ScGaAl2N4 (Pmm2) (-1% biaxial strain in the (001) plane) was studied in DD-RSH-CAM, where its theoretical smallest direct gap equals 4.525 eV.
CuBiS2 (Pnma) was studied in HSE06, where its theoretical smallest direct gap equals 1.479 eV. Measurements on it find a band gap of 1.65 eV (approximate value).
Within HSE06+D3(BJ), bismuth selenoiodide (BiSeI) (C2/m) is found to have a theoretical smallest direct gap of 1.982 eV, a hole mass (harmonic mean over directions) of 0.615 m_e, a shear modulus (Hill average) of 14.88 GPa, a Young's modulus (Hill average) of 37.59 GPa and a Poisson's ratio (Hill average) of 0.263. In experiments on BiSeI (Pnma), the smallest direct gap is 1.39 eV (film, room-temperature photoluminescence peak).
Within r²SCAN+D3(BJ), In2Al3P4Sb (R3m) is found to have a theoretical smallest direct gap of 1.059 eV.
In2SbGaAlAs5 (Cm) (+1.5% uniaxial strain along [001]) was studied in B1WC, where its theoretical smallest direct gap equals 1.173 eV.
Within GW (G0W0@HSE06), Ga2Sc2AlN5 (R3m) (at 6 GPa) is found to have a theoretical smallest direct gap of 2.786 eV.
InAlN2 (R-3m) (at 12 GPa) was studied in PBEsol, where its theoretical smallest direct gap equals 2.624 eV. As measured, Al0.5In0.5N (alloy, wurtzite, P63mc) has an optical gap of 2.56 eV (film, sputtered on sapphire, degenerate n-type 10^20-10^21 cm-3, Burstein-Moss shifted).
InGaAl2N4 (R3m) was studied in LDA, where its theoretical smallest direct gap equals 1.152 eV.
IrSnSe (P21/c) was studied in BLYP, where its theoretical smallest direct gap equals 0.801 eV.
Zr2GeSiO8 (C2/m) was studied in AM05, where its theoretical smallest direct gap equals 1.288 eV.
In2Al3GaAs4P2 (Cm) (at 1 GPa) was studied in evGW@r²SCAN, where its theoretical smallest direct gap equals 1.720 eV.
Ba2Nb2O7 (C2/m) (-3% uniaxial strain along [010]) was studied in LDA, where its theoretical smallest direct gap equals 4.198 eV.
Within r²SCANh, yttrium orthovanadate (YVO4) (P4/nbm) is found to have a theoretical smallest direct gap of 3.453 eV. In experiments on YVO4 (I41/amd), the band gap is 3.5 eV.
Within HSE06, GaAl4N5 (Immm) (at 3 GPa) is found to have a theoretical smallest direct gap of 4.941 eV.
Within HSE06, PbCO2Cl (C2/m) (+1% biaxial strain in the (010) plane) is found to have a theoretical smallest direct gap of 4.404 eV.
Within N12-SX, akimotoite (magnesium metasilicate) (R-3) (+1.5% uniaxial strain along [0001]) is found to have a theoretical smallest direct gap of 8.720 eV. Experiment gives unstrained MgSiO3 (enstatite, Pbca) a band gap of 8.8 eV (300 K, normal-incidence specular reflectance).